First-principles data

compound & space group & functional & remark & top zone-centre optical mode [cm⁻¹] & experiment \\
\hline
D019 Mg3Sn & - & DFT-PBE & without LO-TO splitting & 255 & - \\
FeAs4 & C2/c, no. 15 & PET-OMat-S (machine-learned potential) & without LO-TO splitting & 290 & - \\
TiSnSSe3 & Pm, no. 6 & PBE+D3(BJ) & without LO-TO splitting & 327 & - \\
Cd3SSeTe & Imm2 & DFT-PBE & without LO-TO splitting & 232 & - \\
LaYGeI2 & R3m & MACE-MPA-0+D3(BJ) (machine-learned potential) & without LO-TO splitting & 197 & - \\
PbCdSe2 & R-3m, no. 166 & DFT-PBEsol & without LO-TO splitting & 152 & - \\
cadmium silicon arsenide & R3m, no. 160 & PET-OMat-S (machine-learned potential) & without LO-TO splitting & 381 & - \\
Zn2PI & P3m1, no. 156 & PET-OMat-S (machine-learned potential) & without LO-TO splitting & 344 & - \\
LaCu2InO4 & C2/m, no. 12 & DFT-PBE & without LO-TO splitting & 624 & - \\
ordered AlAs0.5Sb0.5 & R3m, no. 160 & PET-OMat-S (machine-learned potential) & without LO-TO splitting & 349 & - \\
Fe2Ni3 & C2/m & EAM (force field) & without LO-TO splitting & 444 & - \\
magnesium metagermanate & C2/m, no. 12 & MACE-MPA-0+D3(BJ) (machine-learned potential) & without LO-TO splitting & 790 & MgGeO3 (R-3): highest zone-centre phonon = 719 cm⁻¹ (powder, 293 K, Raman spectroscopy) \\